DFT results

[PBE+D3(BJ)] P₂Te₃ [No. 62], -3% biaxial strain in (100), no Poisson relaxation: energy relative to the unstrained cell = 17.12 meV/atom, mean in-plane stress, positive in tension = -3.667 GPa
[PBE] ordered GaP₀.₂₅As₀.₇₅ [No. 156], P = 6 GPa: calculated smallest direct gap = 0.801 eV [measured: GaP0.25As0.75 (alloy, F-43m): band gap = 1.72 eV (film, photoluminescence)]
[PBEsol] HgGeN₂ [No. 156]: mean Fermi velocity = 1.724 10⁵ m/s
[PBE] CaMgTa₂N₄ [No. 119], -2.25% (001) biaxial strain: density of states within about 0.2 eV of the Fermi level = 0.251 states/eV per atom, energy relative to the unstrained cell = 21.85 meV/atom, mean in-plane stress, positive in tension = -14.42 GPa
[rigid-ion Morse (force field)] MgAl2O4 [R3m], -1.5% biaxial strain in the (0001) plane: energy relative to the unstrained cell = 5.754 meV/atom, mean in-plane stress, positive in tension = -6.760 GPa
[r²SCAN+D3(BJ)] alpha-AuO₂F₆, P = 4 GPa: longest distance from O to its first shell of neighbours = 1.163 Å, change in volume = -10.24 %
[LDA] ordered ReSe₀.₇₅Te₁.₂₅ [No. 6] (remark: doubtful: it includes the strain energy of another functional's geometry): energy of formation = -0.1 eV per atom
[PBE] Ba₂TiPbO₆ [No. 123]: calculated smallest direct gap = 0.419 eV